With r2SCAN meta-GGA, we obtain for BaCuZnIn (space group R3m) an energy of formation of -0.24 eV per atom.

With PET-MAD-S 1.6 (machine-learned potential), we obtain for tetragonal AgY2Li (space group P4/mmm) an energy of formation of -0.13 eV per atom.

With PET-MAD-S 1.6 (machine-learned potential), we obtain for Li2ThGeSe2S2 (space group P2/m) an energy of formation of -1.39 eV per atom.

With PET-MAD-S 1.6 (machine-learned potential), we obtain for Ca2Ga4Se5S3 (space group P1) an energy of formation of -1.22 eV per atom.

With DFT-LDA, we obtain for monoclinic Si2N2O (space group Cc) (remark: doubtful: it includes the strain energy of another functional's geometry) an energy of formation of -1.85 eV per atom. Experimentally, Si2N2O (Cmc21) has a formation enthalpy of -888 kJ/mol (powder, 298.15 K, Knudsen-cell mass spectrometry).

Calculations on cubic Y2CaO4 (space group Fd-3m) with HSE06 hybrid DFT (remark: doubtful: it includes the strain energy of another functional's geometry) yield an energy of formation of -3.49 eV per atom.

With DFT (PBEsol), we obtain for tetragonal ZnBeS2 (space group P-4m2) an energy of formation of -0.94 eV per atom.

With WC, we obtain for trigonal Hf2TiO6 (space group P-31m) an energy of formation of -3.35 eV per atom.